First-principles data

K3Cu3AuF12 [C2/c] was studied in DFT (r2SCAN), where its atomic volume equals 14.8 Å^3/atom.
As measured, CrO2F2 (P21/c) has a volume of 12.49 Å³/atom (153 K, diffraction). Within r2SCAN+rVV10, CrO2F2 (chromyl fluoride) [Fdd2, no. 43] is found to have an atomic volume of 15.7 Å^3/atom.
CrSCl (chromium sulfide chloride) [Pnma, no. 62] was studied in DFT-PBE, where its atomic volume equals 20.4 Å^3/atom.
PtRhTe2I2 [C2/m, no. 12] was studied in r2SCAN+rVV10, where its atomic volume equals 28.8 Å^3/atom.
Within r2SCAN+rVV10, Tl4ZrO4 [Pnnm] (no spin) is found to have an atomic volume of 20.4 Å^3/atom.
SiIF5 [P1, no. 1] was studied in r2SCAN+D4, where its atomic volume equals 19.4 Å^3/atom.
Within DFT (r2SCAN), V2Se2S [C2/m, no. 12] is found to have an atomic volume of 18.7 Å^3/atom.
Cs2RuCl4F2 [I4/mmm] was studied in r2SCAN+rVV10, where its atomic volume equals 27.1 Å^3/atom.